Within r2SCAN+U, RbBa2Cr2F11 [I4/mmm] is found to have a formation energy of -3.55 eV/atom.
Within r2SCAN, CNb2SiZr [Cmcm] is found to have a cell volume per atom of 15.2 Å3/atom.
Within DD-RSH-CAM, 24R-silicon carbide [R3m] is found to have a theoretical electronic band gap from the dielectric-dependent range-separated hybrid DD-RSH-CAM of 2.83 eV. When it is measured, the band gap is 2.73 eV (24-layer polytype, optical).
The (01-15) facet of O8Sb2Sr3 [R-3m] was studied in r2SCAN (remark: perhaps lowered by a distortion), where its surface formation energy equals 0.69 J m⁻².
A dilute P solute in Co6Si2B [P-62m] was studied in r2SCAN, where its E_sol(P) equals -0.92 eV, its enthalpy of solution of P at saturation equals 0.45 eV and its ΔV per P atom equals -1.2 Å³.
The (010) facet of sodium iron double tungstate [P2/c] was studied in r2SCAN+U, where its E_ads(H) on an anion equals -0.63 eV.
Within r2SCAN, ordered YMg0.75Zn0.25 [P4/mmm] (remark: the magnetic order is undecided) is found to have a net spin moment of 0.06 μ_B/atom.
Within r2SCAN+rVV10, Ba2Li3MgSb4 [P-4m2] is found to have a ρ of 4.86 g cm⁻³, an E_hull (compound itself excluded from the hull) of 85 meV atom⁻¹, a cohesive energy per atom of 3.13 eV/atom and a Fermi-level density of states of 0.34 per eV per atom.
In31S16Sn16Zr [P2] was studied in r2SCAN+rVV10, where its theoretical band-gap energy equals 0.00 eV.
Ge2O6Ti [P42/mnm] was studied in r2SCAN+rVV10, where its formation energy equals -2.36 eV/atom.
Within r2SCAN+U, MnNb18O36Ti5 [P3] (remark: the magnetic order is undecided) is found to have a net spin moment of 0.05 μ_B/atom.
Within r2SCAN+rVV10, Ni5S8 [F-43m] is found to have a net spin moment of 0.00 μ_B/atom.